Formula	Symmetry	System	Functional	Formation energy [eV/atom]	lab value
Rb2Li2SnO4	#2	-	r²SCAN	-1.82	-
CePa2O7	#166	-	r2SCAN+U	-3.90	-
Ti2MoRu	Fm-3m	-	r²SCAN	-0.41	-
Ni2CoAl	#123	-	r²SCAN	-0.32	-
WMoCr2Rh6	#38	nonmagnetic calculation	r²SCAN	-0.10	-
Sc3MgCo2	#123	-	r²SCAN	-0.26	-
V2O(PO4)	P-1	-	r²SCAN	-2.45	-
cesium hexachlorouranate(IV)	#164	-	r2SCAN+rVV10	-2.38	formation enthalpy -476.7 kcal/mol, or -2.297 eV/atom (298 K, solution calorimetry)
KLiZrF6	#71	-	r²SCAN	-3.67	-
LiPtIn2	#63	-	r²SCAN	-0.55	-
hexagonal antiperovskite Ba3SbN	P63/mmc	-	r2SCAN+rVV10	-1.13	-
magnesium pyrosulfate	#5	-	HSE	-1.69	-
LiRuGa2	Fm-3m	-	rev-vdW-DF2	-0.31	-
MnCrI4	#13	-	r2SCAN+U	-0.71	-
ordered SrSe0.5S0.5	#166	-	r2SCAN+rVV10	-2.43	-
CsCl-type GdRh	-	-	GGA-PBE	-0.77	formation enthalpy -140 kJ/mol (give or take 0.022, by direct synthesis calorimetry)
Li3MgZn4	#122	-	r²SCAN	-0.20	-
Sr2Ca2Fe4O9	#139	-	r²SCAN	-2.32	-
LaIrPt	#198	-	r²SCAN	-0.60	-
ScIrSi2	#62	-	GGA-PBE	-0.89	-
NaAgF4	#12	-	r²SCAN	-1.87	-
Sr2Ni5O12	P-1	no spin	r2SCAN+rVV10	-1.48	-
Li7V2O2Br9	#12	-	r2SCAN+U+rVV10	-1.70	-
KLi2MnF6	#147	-	r2SCAN+U	-2.97	-